{"formula": "orthorhombic GaMo₂Ta₂B₄", "sg": "Immm", "xc": "r2SCAN", "enthalpy of formation [eV atom⁻¹]": -0.6}
{"formula": "monoclinic Sn₂RhMg", "sg": "P2₁/c", "xc": "r2SCAN", "modulus of rigidity [GPa]": 25, "Young's modulus of elasticity [GPa]": 69}
{"formula": "CsCuMgTe2", "sg": "Cmme", "xc": "r2SCAN", "enthalpy of formation [eV atom⁻¹]": -0.9}
{"formula": "YAgTe2", "sg": "P-3m1", "xc": "r2SCAN+rVV10", "crystallographic density Dx [g/cc]": 6.10, "formation energy with respect to competing phases [meV per atom]": 69, "cohesive energy [eV atom⁻¹]": 4.14, "experiment": "YAgTe2 (trigonal, CuScS2 type, P3m1): density = 6.6 g/cm³ (X-ray)"}
{"formula": "monoclinic Ba₁₁As₄Se₅", "sg": "Cc", "xc": "r2SCAN", "enthalpy of formation [eV atom⁻¹]": -1.8}
{"formula": "NaBaHfSbO6", "sg": "P21/m", "case": "(100) surface", "xc": "r2SCAN", "surface energy per unit area [J/m^2]": 1.4}
{"formula": "tetragonal TlNa₁₄", "sg": "P4₂/mnm", "xc": "r2SCAN", "volume per atom [Å^3/atom]": 36}
{"formula": "tetragonal In₂Sc₈Ba₂Si₂O₃", "sg": "I4/mmm", "xc": "r2SCAN", "surface energy of the most stable facet and termination [J/m^2]": 0.21, "WF of the most easily formed facet in its most stable termination [eV]": 2.30}
{"formula": "orthorhombic Sn₂InTe₂I", "sg": "Cmcm", "xc": "r2SCAN+rVV10", "volume per atom [Å^3/atom]": 33}
{"formula": "rhombohedral Nb₂Hf₂C₃As₂", "sg": "R3̄m", "case": "(0001) surface", "xc": "learned potential, on a structure that it relaxed and DFT didn't", "ML-potential ΔE_ads(CO) on the ML-relaxed, not DFT-relaxed, structure [eV]": -0.10}
{"formula": "tetragonal InBiO₄", "sg": "P4̄2₁m", "xc": "HSE06", "calculated min. direct gap [eV]": 0.80}
{"formula": "Be3ZnPo4", "sg": "P-43m", "xc": "r2SCAN", "enthalpy of formation [eV atom⁻¹]": -0.2}
{"formula": "hexagonal Bi₂Te₂S", "sg": "P6₃mc", "xc": "rev-vdW-DF2", "calculated energy gap [eV]": 0.3, "experiment": "Bi2Te2S (R-3m): band gap = 0.22 eV (polycrystal, from the Seebeck coefficient against temperature)"}
{"formula": "cubic TiPbBa₂O₆", "sg": "Fm3̄m", "xc": "r2SCAN", "enthalpy of formation [eV atom⁻¹]": -2.7}
{"formula": "KBaScMoO6", "sg": "P42/mmc", "case": "(001) surface", "xc": "r2SCAN", "ionisation energy [eV]": 4.3}
{"formula": "monoclinic SrK₂Si₂O₆", "sg": "C2/m", "xc": "r2SCAN", "enthalpy of formation [eV atom⁻¹]": -2.8}
{"formula": "monoclinic Al₂MgTeSe₃", "sg": "Cm", "case": "(111̄) surface, against: water", "xc": "band alignment (HSE06, as a correction to r2SCAN+rVV10)", "remark": "about 0.9 eV less on a face of like energy", "band-edge overpotential for oxygen evolution χ(O₂) at pH 7 (HSE06) [eV]": 1.06}
{"formula": "hexagonal BiPd", "sg": "P6₃/mmc", "xc": "r2SCAN+rVV10", "modulus of rigidity [GPa]": 27, "Young's modulus of elasticity [GPa]": 74}
{"formula": "Rb2CuVTe2Se2", "sg": "C2/c", "xc": "PBEsol", "incompressibility [GPa]": 18}
{"formula": "orthorhombic Al₃Au₂AgTi₃", "sg": "Cmcm", "case": "(010) surface", "xc": "r2SCAN", "electron work function [eV]": 4.2}
{"formula": "monoclinic ordered Cd₀.₁₂₅Zn₀.₈₇₅P₂", "sg": "C2", "xc": "HSE06", "calculated energy gap [eV]": 2.0}
{"formula": "orthorhombic GaNb₂N", "sg": "Cmcm", "xc": "r2SCAN", "crystallographic density Dx [g/cc]": 8.18, "cohesive energy [eV atom⁻¹]": 5.89, "Fermi-level density of states [per eV per atom]": 0.377}
{"formula": "Mn2Ti2F15", "sg": "C2", "xc": "r2SCAN+U+rVV10", "volume per atom [Å^3/atom]": 12}
{"formula": "Dy10TiSi9O34", "sg": "Cm", "case": "(010) surface", "xc": "r2SCAN", "surface energy per unit area [J/m^2]": 1.4}
{"formula": "triclinic P₁₅S₂", "sg": "P1", "xc": "r2SCAN+rVV10", "crystallographic density Dx [g/cc]": 2.50, "formation energy with respect to competing phases [meV per atom]": 26, "cohesive energy [eV atom⁻¹]": 3.51}
{"formula": "monoclinic ordered In₀.₅Ga₁.₅O₃", "sg": "Cm", "xc": "r2SCAN", "modulus of rigidity [GPa]": 66, "Young's modulus of elasticity [GPa]": 175}
{"formula": "orthorhombic GaNiF₇", "sg": "Pmma", "xc": "r2SCAN+rVV10", "enthalpy of formation [eV atom⁻¹]": -2.2}
{"formula": "triclinic GaMgF₅", "sg": "P1̄", "xc": "r2SCAN", "calculated energy gap [eV]": 6.5}
{"formula": "tetragonal Be₂CuCo", "sg": "P4/mmm", "xc": "r2SCAN", "enthalpy of formation [eV atom⁻¹]": -0.2}
{"formula": "tetragonal Ga₂SiTe", "sg": "P4̄m2", "xc": "PBEsol", "incompressibility [GPa]": 56}
{"formula": "orthorhombic BiSr₄LiTe₃", "sg": "Pnma", "xc": "HSE06", "calculated energy gap [eV]": 1.9}
{"formula": "Zn2Sb(BO3)3", "sg": "C2/c", "xc": "r2SCAN+rVV10", "average electron effective mass [m₀]": 0.66}